Calculated properties

a (1 0 0)-oriented triclinic Rh5Bi8 surface (P-1, triclinic) was studied in r2SCAN+rVV10, where its specific surface energy equals 0.71 J/m^2. Within DFT-r2SCAN, trigonal Ti9In4C6 (P-3m1, trigonal) (species: O2) is found to have a −ΔE_rxn for O2 uptake of 9.30 eV per molecule and a gravimetric O2 uptake in the first step of 5.0 %. Within DFT-r2SCAN, monoclinic Ni26Pt5AuSnGe30B (Pm, monoclinic) is found to have a total magnetic moment per atom of 0.00 μ_B/atom. Within derived from a search for surface states (r2SCAN), monoclinic AgGaSi3H2Cl3 (C2/m, monoclinic) is found to have a semilocal Eg(surface)/Eg(bulk) of 100 %. triclinic Li10Mg9Ta4O24 (P1, triclinic) was studied in DFT-r2SCAN, where its E_form equals -2.84 eV/atom. Within r2SCAN+rVV10, Ag2CdSnSe2S2 (P2/m) is found to have a bulk modulus B0 of 76 GPa. Ca2Rh3Ir3B4 (P2/m) was studied in DFT-r2SCAN, where its volumetric mass density equals 10.63 g/cc, its energy above the lowest-energy combination of other phases equals 11 meV/atom, its cohesive energy Ec equals 6.21 eV/atom and its DOS at the Fermi level equals 0.17 per eV per atom. NaMgZnBeScSe5 (Pm) was studied in HSEsol, where its theoretical direct band gap equals 2.23 eV, its volumetric mass density equals 4.45 g/cc and its energy above the lowest-energy combination of other phases equals 52 meV/atom. tetragonal PbTiO3 (P4mm) was studied in DFT-r2SCAN, where its E_form equals -2.54 eV/atom. Experiment gives it a formation enthalpy of -1198.7 kJ/mol (macedonite, 298.15 K). Within r2SCAN+rVV10, a (1 1 1)-oriented tetragonal TiTe4 surface (P4/mcc, tetragonal) is found to have a specific surface energy of 0.38 J/m^2. olivine-type MgAl2S4 was studied in DFT-HSE06, where its theoretical bandgap energy equals 4.09 eV. Experimentally, it has an optical gap of 4.33 eV (at 13 K, by optical absorption, on a single crystal). Within DFT-r2SCAN, tetragonal Cu8ZnSi (I4/mmm, tetragonal) is found to have a shear modulus of 46 GPa and a Young's modulus (Y) of 125 GPa.